Calculated properties

compound	space group	case	theory	remark	result	measured
Pb2HfTaO6	P4/mmm	+1% biaxial strain in the (001) plane	DFT (PBEsol)	-	lattice constant a 4.120 Å; lattice constant c 8.099 Å; density 10.51 g/cm³; mean distance to the nearest neighbour 2.196 Å; shortest distance from O to its first shell of neighbours 1.977 Å; longest distance from O to its first shell of neighbours 2.073 Å	-
GaLiO2	P4/mmm	uniaxial strain ∥ [001]: -1.6%	SevenNet-l3i5+D3(BJ) (machine-learned potential)	-	volume 8.3 Å³ per atom	unstrained GaLiO2 (Pna21): volume = 10.75 Å³/atom (diffraction)
Ga4Na	I4/mmm	-2.4% isotropic strain within the (001) plane	PBE+D3(BJ)	-	volume 18.9 Å³ per atom	unstrained Ga4Na (I4/mmm): volume = 20.17 Å³/atom (diffraction)
BeO2Sr	Cmcm	-	DFT (PBE)	-	mean electron mass 0.54 electron masses	-
S2Sn	-	two-dimensional structure, under an in-plane biaxial strain of +3%	r2SCAN meta-GGA	-	energy relative to the unstrained cell 20.25 meV/atom; mean in-plane stress, positive in tension 2.615 N/m	-
hexagonal InN	-	-	DFT (PBEsol)	-	lowest optical phonon at the zone centre (negative if imaginary) 83.64 cm⁻¹	-
Cl3K6N	Fm-3m	-	DFT (PBEsol)	-	energy of formation -0.90 eV per atom	-
AlAs7In6	I-4m2	uniaxial strain ∥ [110]: -3%	DFT (PBEsol)	-	mean transverse strain 1.102 %	-
ordered In0.5Ga0.5As	P3m1	pressure: 6 GPa	PET-MAD-S 1.6 (machine-learned potential)	-	volume 23.6 Å³ per atom	-
Cu6Al5	C2/c	+1% biaxial strain in the (001) plane	PET-OMAD-S (machine-learned potential)	-	volume 14.3 Å³ per atom	-
h-ScN	P63/mmc	-3% uniaxial strain along [0001], other dimensions held	DFT (PBEsol)	-	theoretical band gap 0.23 eV	unstrained ScN (Fm-3m): band gap = 0.9 eV
Ca2O6ScTa	P4/mmm	-	MACE-MPA-0 (machine-learned potential)	-	energy of formation -3.20 eV per atom	-
Ca2MnNbO6	P2_1/c	-	r2SCAN meta-GGA	-	net moment 0.40 μB per atom	-
C6Cs2IrLiN6	Fm-3m	(001) plane strained biaxially by +3.6%, remaining dimensions unchanged	DFT (PBEsol)	-	mean distance to the nearest neighbour 1.625 Å; shortest distance from C to its first shell of neighbours 1.173 Å; longest distance from C to its first shell of neighbours 1.175 Å	-
S2Se2TeZn5	I-4m2	-	PW91	-	theoretical smallest direct gap 0.966 eV	-
BiFe2O6P	R3m	without spin polarization	r2SCAN meta-GGA	-	density of states within about 0.2 eV of the Fermi level 0.707 states/eV per atom	-
Cu3Sn	P6_3/mmc	-	DFT-LDA	-	lattice constant a 5.432 Å; lattice constant c 4.187 Å; density 9.602 g/cm³; mean distance to the nearest neighbour 2.574 Å; shortest distance from Cu to its first shell of neighbours 2.539 Å; longest distance from Cu to its first shell of neighbours 2.893 Å	Cu3Sn (phase not stated): density = 8.9 g/cm³ (298 K)
ordered CsBr0.5I0.5	P4/mmm	-	DFT-LDA	-	shear modulus (Hill average) 12.99 GPa; Young's modulus (Hill average) 32.90 GPa; elastic constant C11 39.25 GPa; elastic constant C12 15.29 GPa; elastic constant C13 15.48 GPa	-
InSe	-	two-dimensional structure	CHGNet 0.3.0 (machine-learned potential)	without LO-TO splitting	top optical phonon 166 cm⁻¹	-
CdMnTe2	P-3m1	-	PET-OMat-S (machine-learned potential)	-	energy of formation -0.18 eV per atom	-
B2Al2N3P	Pmm2	-	DFT-LDA	-	volume 9.3 Å³ per atom	-
HfPt2S6	C2/m	-	DFT (PBE)	-	hole mass (harmonic mean over directions) 1.091 m_e	-
Hf2N7Ti5	Immm	-3.6% isotropic strain within the (001) plane	PET-OMAD-S (machine-learned potential)	-	volume 9.5 Å³ per atom	-
MoS3SeV	P3m1	-2.4% isotropic strain within the (0001) plane	PBE+D3(BJ)	-	density of states within about 0.2 eV of the Fermi level 0.397 states/eV per atom; spin polarisation near the Fermi level -25.78 %; largest spin moment on one atom 0.582 μB; energy relative to the unstrained cell 15.89 meV/atom; mean in-plane stress, positive in tension -6.200 GPa	-